First-principles data

Q: What does r²SCAN give for IrCu2Zn in I4/mmm (on the lattice of IrRh2Zn)?
A: The average nearest-neighbor distance ⟨d$_{NN}$⟩ is 2.681 angstrom and the Cu-site bond length averaged over the 12 nearest neighbours is 2.686 angstrom.

Q: What does PET-MAD-S 1.6+D3(BJ) (machine-learned potential) give for BAl4As4Sb in Imm2?
A: The VRH shear modulus G is 42.67 GPa, the polycrystalline Young's modulus (Hill) is 107.4 GPa, the Hill-averaged Poisson ratio is 0.259, the estimated Vickers hardness (empirical correlation) is 6.443 GPa, the polycrystalline longitudinal sound velocity is 5.651 km/s and the polycrystalline transverse sound velocity is 3.223 km/s.

Q: What does HSE06 give for tetragonal TaRuRhAl intermetallic in I$\bar{4}$m2?
A: The mean density of states in a window of roughly ±0.2 eV centred on E$_F$ is 0.218 states/eV per atom and the average v$_F$ is 7.568 10⁵ m/s.

Q: What does BLYP+D3 give for orthorhombic lutetium gallium oxide LuGaO$_3$ in Imma?
A: The CBM effective mass is 0.39 m₀.

Q: What does HISS give for Ti3CuRh2 in P4/mmm?
A: The mean density of states in a window of roughly ±0.2 eV centred on E$_F$ is 0.423 states/eV per atom.

Task: estimate the HSE06 result for YCd2SbO6 in R3 (+2.25% shear strain between [0001] and [11-20]) (remark: without LO-TO splitting).
Answer: highest optical phonon frequency at Γ 724 1/cm

Task: estimate the PBEsol result for triclinic LiSrCuClF$_5$ in P1.
Answer: formation energy -2.40 eV per atom

Task: estimate the PET-OMAD-S (machine-learned potential) result for trigonal magnesium cadmium selenide MgCd$_2$Se$_3$ in P$\bar{3}$m1.
Answer: B$_0$ 67 GPa

Q: What does HSE06 give for monoclinic sodium lithium strontium selenide NaLi$_3$Sr$_2$Se$_4$ in Cm?
A: The CBM effective mass is 0.26 m₀.

Experimentally, NaInS2 (rhombohedral layered, R-3m) has a highest zone-centre phonon of 293 cm⁻¹ (film, 300 K, Raman).
Q: What does PBEsol give for rhombohedral sodium indium sulfide NaInS$_2$ in R3m (remark: without LO-TO splitting)?
A: The highest optical phonon frequency at Γ is 285 1/cm.

Q: What does r²SCAN give for trigonal CsKSbF$_6$ in P3m1?
A: The formation energy is -2.71 eV per atom.

Q: What does LDA give for tetragonal Y$_4$RuCo intermetallic in I422?
A: The mean atomic volume is 22.1 Å³/atom.

Task: estimate the MACE-MPA-0 (machine-learned potential) result for Cd9Li in P4/mmm.
Answer: formation energy -0.05 eV per atom

Task: estimate the PBEsol result for tetragonal europium carbide EuC$_2$ in I4/mmm (+1% biaxial strain parallel to (001)).
Answer: (001) out-of-plane strain 0.038 %

Task: estimate the AM05 result for Be5Pt in F-43m (-3.6% biaxial strain in the (001) plane, other dimensions held) (remark: doubtful: the gap is so narrow that the bands may be crossed or inverted).
Answer: calculated E$_g$ 0.08 eV

Q: What does PBEsol give for rhombohedral Al$_5$P$_2$AsSb$_2$ in R3m?
A: The mean atomic volume is 24.2 Å³/atom.

Q: What does r²SCAN give for cubic barium thallium tantalum oxide Ba$_2$TlTaO$_6$ in Fm$\bar{3}$m?
A: The wavenumber of the lowest-lying optical phonon at the Brillouin zone centre (negative if imaginary) is -86.20 1/cm, the average high-frequency dielectric constant is 4.831, the directionally averaged long-wavelength refractive index is 2.198 and the birefringence n$_∥$ − n$_⊥$ relative to the optic axis is 0.000.

Q: What does PBEsol give for hexagonal SrPdAg$_4$ intermetallic in P$\bar{6}$m2?
A: The wavenumber of the lowest-lying optical phonon at the Brillouin zone centre (negative if imaginary) is 57.88 1/cm.

Q: What does r2SCAN+SOC give for rhombohedral nickel telluride NiTe in R$\bar{3}$m?
A: The mean density of states in a window of roughly ±0.2 eV centred on E$_F$ is 0.521 states/eV per atom and the average v$_F$ is 6.164 10⁵ m/s.

Q: What does PBEsol give for PdB in P-3m1?
A: The c$_{33}$ is 392.1 GPa, the c$_{44}$ is 69.97 GPa, the Hill-averaged Poisson ratio is 0.336, the polycrystalline longitudinal sound velocity is 5.771 km/s, the polycrystalline transverse sound velocity is 2.868 km/s and the Debye temperature (elastic) is 433.1 K.

Task: estimate the r²SCAN result for trigonal InGaBP$_3$ in P3m1 (+1% biaxial (0001) strain at constant perpendicular cell length).
Answer: calculated E$_g$^dir 0.388 eV

Q: What does BEEF-vdW give for monoclinic YIn$_2$Te$_2$S$_2$ in Cm?
A: The calculated E$_g$ is 0.00 eV.

Task: estimate the r²SCAN result for PdMgF6 in R-3 (remark: without LO-TO splitting).
Answer: highest optical phonon frequency at Γ 607 1/cm

Task: estimate the PBEsol result for CsRbOsO2F4 in Cm (+1.5% biaxial strain in the (001) plane) (remark: doubtful).
Answer: average high-frequency dielectric constant 2.679 and directionally averaged long-wavelength refractive index 1.637

Task: estimate the r2SCAN+SOC result for cubic copper tin tungsten selenide Cu$_6$SnWSe$_8$ in F$\bar{4}$3m.
Answer: formation energy -0.37 eV per atom

Q: What does r2SCAN+rVV10 give for tetragonal ordered Hg$_{0.25}$Mg$_{0.75}$O in P$\bar{4}$m2?
A: The CBM effective mass is 0.33 m₀.

Q: What does WC give for B3AlAsSb3 in P3m1?
A: The mean density of states in a window of roughly ±0.2 eV centred on E$_F$ is 0.162 states/eV per atom.

Q: What does MACE-MPA-0 (machine-learned potential) give for Y3CuAl3Sn2 in P-62m?
A: The VRH shear modulus G is 37.22 GPa, the polycrystalline Young's modulus (Hill) is 94.85 GPa, the c$_{11}$ is 104.1 GPa, the c$_{12}$ is 54.47 GPa, the c$_{13}$ is 47.71 GPa and the c$_{33}$ is 123.0 GPa.

Q: What does r2SCAN+rVV10 give for monoclinic F in C2/m?
A: The mean atomic volume is 12.5 Å³/atom.

Task: estimate the r2SCAN+rVV10 result for monoclinic HPbSeCl in C2/m (+1.5% biaxial strain parallel to (001)).
Answer: d$_{max}$ from Pb to its first coordination shell 2.914 angstrom and (001) out-of-plane strain -2.557 %

Q: What does LDA (VWN) give for cubic cobalt palladium arsenide CoPdAs in F$\bar{4}$3m?
A: The mean density of states in a window of roughly ±0.2 eV centred on E$_F$ is 0.841 states/eV per atom and the average v$_F$ is 3.038 10⁵ m/s.

Q: What does HSE06 give for HfGaAl in Imma?
A: The calculated E$_g$ is 0.00 eV.